Calculated properties

Formula & Symmetry & System & Functional & Remark & Result & experiment \\
\hline
rhombohedral LaAlO3 & R-3c & - & PBE0@PBE & - & calculated bandgap energy 6.6 eV & band gap 5.6 eV (perovskite) \\
InGa2As3 & I-4m2 & - & PET-OMAD-S (machine-learned potential) & - & average volume per atom 25 Å³ per atom & - \\
tetragonal ordered Nb$_{0.5}$Ta$_{0.5}$W & P4/mmm, tetragonal & - & DFT-PBEsol & - & calculated bandgap energy 0.0 eV & - \\
cubic potassium sulfide (K$_2$S) & Fm$\bar{3}$m, cubic & at a pressure of 2 GPa & PET-OMat-S (machine-learned potential) & - & average volume per atom 32 Å³ per atom & K2S (Fm-3m) at ambient pressure: volume 33.65 Å³/atom (diffraction) \\
cubic lithium zinc nitride (LiZnN) & F$\bar{4}$3m, cubic & at a pressure of 15 GPa & DFT-PBEsol & without LO-TO splitting & maximum zone-center phonon frequency (no LO-TO splitting) 552 cm⁻¹ & - \\
orthorhombic gallium (Ga) & Cmce, orthorhombic & [010], [001] shear strain component = +5.4% & DFT-PBEsol & - & average distance from each atom to its closest neighbor 2.486 angstrom; shortest Ga nearest-neighbour distance 2.467 angstrom; distance from gallium to the furthest atom in its first coordination sphere 2.785 angstrom & - \\
AlIrAgCu & P3m1 & on the lattice of RuIrAgCu & DFT-PBEsol & - & ρ(300 K) 13 μΩ-cm & - \\
antifluorite potassium selenide & Fm$\bar{3}$m, cubic & - & GLLB-SC & - & electron effective mass m* 0.41 m_0 & - \\
V & Im-3m & - & DFT-PBEsol & - & electronic density of states near the Fermi level (within about 0.2 eV) 1.701 states/eV per atom; mean Fermi velocity ⟨v$_F$⟩ 4.104 10⁵ m/s; polycrystalline shear modulus in the Voigt-Reuss-Hill approximation 36.97 GPa; polycrystalline Young's modulus (Hill) 104.4 GPa; elastic stiffness coefficient c$_{11}$ 294.8 GPa; elastic stiffness coefficient c$_{12}$ 149.6 GPa & shear modulus 46.09 GPa (bcc), Young's modulus 127 GPa, C11 229 GPa (bcc), C12 119 GPa (cubic, single crystal, 293 K) \\
rhombohedral AlBP$_2$ & R3m, rhombohedral & biaxially strained by -1.5% in the (11$\bar{2}$0) plane & RPBE & - & calculated bandgap energy 0.4 eV & - \\
trigonal Sc$_2$AlN$_3$ & P$\bar{3}$m1, trigonal & - & PET-OMat-S (machine-learned potential) & - & average volume per atom 10 Å³ per atom & - \\
α-cristobalite silica & P4$_1$2$_1$2, tetragonal & at a pressure of 6 GPa & DFT-PBEsol & - & incompressibility 45 GPa & SiO2 (α-cristobalite, P41212) at ambient pressure: bulk modulus 16.4 GPa (298 K, adiabatic, Voigt-Reuss-Hill average) \\
trigonal ScAlGaN$_3$ & P3m1, trigonal & - & DFT (LDA) & doubtful: it includes the strain energy of another functional's geometry & heat of formation -1.4 eV atom⁻¹ & - \\
CsAu & Pm-3m & +1.6% biaxial strain in the (110) plane & DFT-PBEsol & - & longitudinal sound velocity v$_l$ (polycrystalline) 1.784 km s⁻¹; transverse sound velocity v$_t$ of the polycrystalline aggregate 1.019 km s⁻¹; Θ$_D$ (elastic) 101.5 K & unstrained CsAu (CsCl type, Pm-3m): Debye temperature 72 K (from Moessbauer data, at 1 bar, Au-197 Moessbauer) \\
ferroselite (iron diselenide) & - & at a pressure of 2 GPa & DFT-PBEsol & - & lowest ω$_{opt}$(Γ) (< 0 if imaginary) 150.7 cm⁻¹; average κ$_L$ at 300 K 32.95 W/(m·K); κ$_l$,avg (300 K, no isotope scattering) 39.22 W/(m·K) & FeSe2 (Pnnm) at ambient pressure: thermal conductivity 7.96 W/(m K) (polycrystal, 99.7% dense, 300 K, less the electrons' part, laser flash) \\
cubic NaZnN & F$\bar{4}$3m, cubic & - & DFT-PBEsol & doubtful: the cell is unstable against strain in DFT & elastic stiffness coefficient c$_{11}$ 226.8 GPa; elastic stiffness coefficient c$_{12}$ 24.56 GPa; elastic stiffness coefficient c$_{44}$ -28.45 GPa & - \\